{"compound": "BeSO4", "space_group": "#82", "observed": "volume = 11.59 Å³/atom (diffraction)", "method": "revPBE+D3", "mean atomic volume [Å³ per atom]": 11.5}